{"compound": "ScZnAlO4", "space_group": "R3m", "system": "-1% biaxial strain in the (0001) plane", "method": "MACE-MPA-0 (machine-learned potential)", "energy relative to the unstrained cell [meV/atom]": 2.097, "mean in-plane stress, positive in tension [GPa]": -3.065}
{"compound": "Hf2ZrRuN4", "space_group": "Pmmm", "system": "ε_biax = +1.6% in the (001) plane", "method": "GGA-PBE", "volume [Å³/atom]": 12}
{"compound": "TaNbP2", "space_group": "P-6m2", "method": "r²SCAN", "density of states within about 0.2 eV of the Fermi level [states/eV per atom]": 0.585, "mean Fermi velocity [10⁵ m/s]": 3.560}
{"compound": "α-silicon nitride", "space_group": "P31c", "system": "ε_biax = -1.5% in the (0001) plane", "method": "HSE06", "calculated band gap [eV]": 6.4, "measured": "unstrained Si3N4 (P31c): optical gap = 5.6 eV (powder, diffuse reflectance edge)"}
{"compound": "MgCd2HgTe4", "space_group": "Cm", "method": "GGA-PBEsol", "formation energy [eV/atom]": -0.4}
{"compound": "CrPCl", "space_group": "P-6m2", "system": "at 6 GPa", "method": "LDA", "volume [Å³/atom]": 16}
{"compound": "Sr2HfZrO6", "space_group": "P4/mmm", "method": "GGA-PBEsol", "remark": "doubtful: it includes the strain energy of another functional's geometry", "formation energy [eV/atom]": -3.4}
{"compound": "Hf2AuCuSi4", "space_group": "P-4m2", "system": "ε_biax = +1.6% in the (110) plane", "method": "GGA-PBEsol", "strain normal to the (110) plane [%]": -0.827}
{"compound": "BiAsSe2Te", "space_group": "R3m", "method": "PET-MAD-S 1.6+D3(BJ) (machine-learned potential)", "bulk modulus [GPa]": 36}
{"compound": "Cs2YAgF6", "space_group": "Fm-3m", "system": "ε_biax = +1.5% in the (110) plane", "method": "AM05", "remark": "doubtful", "hole mass (harmonic mean over directions) [m_e]": 2.384}
{"compound": "tungsten diselenide", "system": "two-dimensional structure, uniaxial ΔL/L0 = +6% along the in-plane direction orthogonal to a shortest lattice vector", "method": "GGA-PBEsol", "energy relative to the unstrained cell [meV/atom]": 40.39, "uniaxial stress, positive in tension [N/m]": 6.698}
{"compound": "TaWC2", "space_group": "P-3m1", "method": "GGA-PBE", "lowest optical phonon at the zone centre (negative if imaginary) [cm⁻¹]": 126.5}
{"compound": "AlIn5NAs5", "space_group": "Pm", "method": "GGA-PBEsol", "formation energy [eV/atom]": -0.1}
{"compound": "Y2O2Te", "space_group": "I4/mmm", "system": "-1% biaxial strain in the (001) plane", "method": "GGA-PBEsol", "lattice constant a [Å]": 3.851, "lattice constant c [Å]": 12.38, "density [g/cm³]": 6.104, "mean distance to the nearest neighbour [Å]": 2.448, "shortest distance from O to its first shell of neighbours [Å]": 2.215, "longest distance from O to its first shell of neighbours [Å]": 2.215}
{"compound": "Hf6BSnSi", "space_group": "P-6", "method": "GGA-PBEsol", "formation energy [eV/atom]": -0.6}
{"compound": "γ-titanium aluminide", "method": "EAM (force field)", "bulk modulus [GPa]": 70, "measured": "TiAl (γ, P4/mmm): bulk modulus = 110 GPa (298 K)"}
{"compound": "CsRb3Se6", "space_group": "Cm", "system": "(001) plane strained biaxially by -4.5%, remaining dimensions unchanged", "method": "GGA-PBEsol", "electron effective mass [m_e]": 0.49}
{"compound": "AgMg", "space_group": "R-3m", "method": "AM05", "resistivity times mean free path, ρλ (along c) [10⁻¹⁶ Ω m²]": 9.030}
{"compound": "SnSi2CGe2", "space_group": "Cm", "method": "GGA-PBE", "lattice constant a [Å]": 12.68, "lattice constant b [Å]": 3.681, "lattice constant c [Å]": 5.454, "density [g/cm³]": 4.766, "mean distance to the nearest neighbour [Å]": 2.152, "β of the conventional cell [°]": 114.6}
{"compound": "chalcopyrite-type zinc tin antimonide", "method": "r²SCAN", "volume [Å³/atom]": 32}
{"compound": "MoNb2N3", "space_group": "P-3m1", "method": "PET-OMAD-S (machine-learned potential)", "formation energy [eV/atom]": -0.9}
{"compound": "hafnium monosilicide", "space_group": "Cmmm", "method": "PET-MAD-S 1.6 (machine-learned potential)", "remark": "doubtful: it relaxed to a cell whose proportions differ from the given one's by over 8%", "volume [Å³/atom]": 18, "measured": "HfSi (Pnma): volume = 16.97 Å³/atom (diffraction)"}
{"compound": "zinc-blende InP", "space_group": "F-43m", "method": "RPBE", "shear modulus (Hill average) [GPa]": 30.63, "Young's modulus (Hill average) [GPa]": 77.33, "elastic constant C11 [GPa]": 81.49, "elastic constant C12 [GPa]": 40.60, "elastic constant C44 [GPa]": 40.16, "measured": "shear modulus = 34.3 GPa (isotropic average of measured elastic constants), Young's modulus = 89 GPa, C11 = 102.2 GPa (zinc-blende, single crystal, 298 K, average of three measurements, ultrasound velocity), C12 = 58 GPa (cubic, single crystal, 298 K), C44 = 46 GPa"}
{"compound": "TiCu2Al", "space_group": "P4mm", "method": "GGA-PBE", "density of states within about 0.2 eV of the Fermi level [states/eV per atom]": 0.646, "mean Fermi velocity [10⁵ m/s]": 3.612}
{"compound": "MgSn3O4", "space_group": "P4mm", "method": "LDA", "electron effective mass [m_e]": 0.50}
{"compound": "Ba2YTaF12", "space_group": "C222", "system": "+2% strain along [010], no Poisson relaxation", "method": "GGA-PBEsol", "mean distance to the nearest neighbour [Å]": 2.145, "shortest distance from Ba to its first shell of neighbours [Å]": 2.634, "longest distance from Ba to its first shell of neighbours [Å]": 3.123}
{"compound": "niobium diselenide", "system": "two-dimensional structure", "method": "WC", "density of states within about 0.2 eV of the Fermi level [states/eV per atom]": 0.699}
{"compound": "Si3Sb4", "space_group": "P31c", "method": "r2SCAN+D3(BJ)", "remark": "doubtful: it includes the strain energy of another functional's geometry", "formation energy [eV/atom]": 0.4}
{"compound": "Sn4PbSi3", "space_group": "Pmm2", "system": "at the lattice parameters of Sn4GeSi3", "method": "LDA", "density of states within about 0.2 eV of the Fermi level [states/eV per atom]": 0.124}
{"compound": "WMoS4", "system": "two-dimensional structure", "method": "GGA-PBEsol", "lattice constant a [Å]": 3.144, "lattice constant b [Å]": 5.445, "mean distance to the nearest neighbour [Å]": 2.394, "height between the outermost atoms [Å]": 3.127}
{"compound": "Hf2ZrNbO8", "space_group": "Pmm2", "method": "PET-OMat-S (machine-learned potential)", "volume [Å³/atom]": 11}
{"compound": "Na5LiS6", "space_group": "Amm2", "system": "at 2 GPa", "method": "GGA-PBE", "remark": "without LO-TO splitting", "highest zone-center phonon [cm-1]": 460}